First-principles data

We ran optB86b-vdW on LaHgBi intermetallic (P4/nmm, tetragonal) and found that its atomic volume is 30.9 Å3/atom.

When Ho3Tl4 (R-3) is calculated with DFT (r2SCAN), the atomic volume is 26.3 Å3/atom.

We ran r2SCAN+rVV10 on Sr2Ag2SeSF2 (P4/nmm, tetragonal) and found that its atomic volume is 19.1 Å3/atom.

We ran r2SCAN+rVV10 on La3ZnAlSeS6 (P6_3, hexagonal) and found that its atomic volume is 23.5 Å3/atom.

When titanium dioxide (TiO2) (Imma, orthorhombic) is calculated with r2SCAN+U, the atomic volume is 16.8 Å3/atom. Measurements on TiO2 (P42/mnm) find a volume of 10.41 Å³/atom (diffraction).

When Rb2TeSe3 (P213) is calculated with r2SCAN+rVV10, the atomic volume is 34.9 Å3/atom.

When Ga16As15N (I-43m) is calculated with DFT (r2SCAN), the atomic volume is 21.8 Å3/atom.

We ran DFT (r2SCAN) on Li3Ag2AuGa6O12 (P-31m, trigonal) and found that its atomic volume is 10.4 Å3/atom.

We ran r2SCAN+rVV10 on CsTa25Te6Se4 (P4, tetragonal) and found that its atomic volume is 23.6 Å3/atom.

We ran r2SCAN+rVV10 on niobium oxytriiodide (NbOI3) (C2, monoclinic) and found that its atomic volume is 31.3 Å3/atom.

We ran DFT (r2SCAN) on rhodium indium arsenide (Rh2InAs) (P2_1/c, monoclinic) and found that its atomic volume is 17.0 Å3/atom.

When RaSm63 intermetallic (Fm-3m, cubic) is calculated with DFT (r2SCAN), the atomic volume is 34.3 Å3/atom.

When sodium platinum arsenide (Na2PtAs2) (Cmcm, orthorhombic) is calculated with r2SCAN+rVV10, the atomic volume is 21.5 Å3/atom.

We ran DFT (r2SCAN) on Mg4NbRh4Ga (Amm2) and found that its atomic volume is 15.7 Å3/atom.

We ran r2SCAN+rVV10 on Rb3Mg3CH3Cl8 (Pmm2, orthorhombic) and found that its atomic volume is 20.6 Å3/atom.

When Rb3BiO (Cm) is calculated with r2SCAN+rVV10, the atomic volume is 35.4 Å3/atom.